Calculated properties

Sc2TiRh3 in P4/mmm | HISS | density of states within about 0.2 eV of the Fermi energy 0.464 states/eV per atom
CsInW2O8 in P-3m1, -3% biaxial strain in the (10-10) plane, other dimensions held | HSE06 | calculated Eg^dir 6.338 eV
Na2MgZnSb2 in P-4m2 | GGA-PBEsol | highest Γ-point phonon frequency of the simulation cell 248.8 cm^-1
TiIr2Ga in I4/mmm | PET-OMat-S (machine-learned potential) | frequency of the lowest Γ-point optical mode (negative values denote imaginary frequencies) 105.8 cm^-1
MgLaAu2Zn2 in P-3m1 | vdW-DF2 | heat of formation -0.63 eV per atom
B19 TiAu in Pmma | GGA-PBEsol | avg. Fermi velocity vF 3.201 10⁵ m/s | spin polarization around the Fermi energy 8.36 % | maximum local spin moment 0.431 μB [measured: ordered moment 0.15 μB (orthorhombic Pmma, for Ti, neutron diffraction)]
ordered Zr0.5Ti0.5Zn5 in C2/m | SOGGA | average volume per atom 14.6 A^3/atom
ordered ZnS0.2Se0.8 in R3m, +1.2% biaxial strain in the (11-20) plane | Stillinger-Weber (force field) | energy difference ΔE with respect to the unstrained lattice 2.350 meV/atom | ⟨σ∥⟩ (tension positive) 1.414 GPa